Calculated properties

With DFT (PBEsol), we obtain for Zr3Co2In3 (P-62m, no. 189) an electronic density of states near the Fermi level (within about 0.2 eV) of 0.556 states/eV per atom.
With DFT (PBEsol), we obtain for Mg4GeTeSe4 (I4/m, no. 87) a hole conductivity effective mass (directional harmonic mean) of 0.127 m_0.
Calculations on Al (P6/mmm, no. 191) with PET-MAD-S 1.6 (machine-learned potential) yield an average volume per atom of 18.4 Å^3/atom. Experimentally, Al (Fm-3m) has a volume of 16.41 Å³/atom (diffraction).
With DFT (PBEsol), we obtain for TiV2Co (Immm) a minimum optical phonon frequency ω_min at the Γ point (imaginary modes negative) of 176.8 cm-1.